Computed values

Crystal & Space group & System & observed & Method & Result \\
\hline
orthorhombic CaLa2Zn & Immm & (001) surface plane, 12.3 Å film & - & DFT-HSE06 & DOS within ~0.2 eV of EF 1.026 states/eV per atom \\
CaHg2 & P6/mmm & - & a = 4.887, c = 3.573 Å (cell quoted from ICSD entry 58901) & DFT-r2SCAN & lattice parameter a 4.924 Å; unit-cell parameter c 3.614 Å \\